HfSiS (P4/nmm, no. 129)
functional: GGA-PBEsol
resistivity ρ at 300 K: 15.8 μΩ-cm
experiment: resistivity = 33 μΩ cm (PbFCl-type tetragonal, single crystal, in the basal plane, 300 K, electrical transport)

B2 ZnRh
functional: r2SCAN meta-GGA
resistivity ρ at 300 K: 4.7 μΩ-cm

Sc3CS2 (P-3m1, no. 164)
functional: r2SCAN meta-GGA
resistivity ρ at 300 K: 22.8 μΩ-cm

shandite-type Ni3Sn2S2 (R-3m)
functional: GGA-PBEsol
resistivity ρ at 300 K: 41.8 μΩ-cm
experiment: resistivity = 40 μΩ cm (polycrystal, 98% dense, 300 K, Linseis LSR3-800)

Y3P2Se (Immm, no. 71)
functional: r2SCAN meta-GGA
resistivity ρ at 300 K: 15.7 μΩ-cm

lithium palladium hydride Li2PdH (R-3m, no. 166)
functional: r2SCAN meta-GGA
resistivity ρ at 300 K: 4.9 μΩ-cm

Ni-Ga compound NiGa (P6/mmm, no. 191)
functional: r2SCAN meta-GGA
resistivity ρ at 300 K: 7.0 μΩ-cm

lutetium iridium hydride Lu2IrH2 (I4/mmm, no. 139)
functional: r2SCAN meta-GGA
resistivity ρ at 300 K: 10.8 μΩ-cm

NiCaGeH (P4/nmm, no. 129)
functional: GGA-PBEsol
resistivity ρ at 300 K: 22.6 μΩ-cm

Pt-Be-Zn compound Pt4BeZn2 (P4/mmm, no. 123)
functional: GGA-PBEsol
resistivity ρ at 300 K: 4.9 μΩ-cm

Y-Ni-Be compound YNi2Be3 (P6/mmm, no. 191)
functional: GGA-PBEsol
resistivity ρ at 300 K: 15.7 μΩ-cm

Sr2RhH2 (I4/mmm)
functional: r2SCAN meta-GGA
resistivity ρ at 300 K: 41.5 μΩ-cm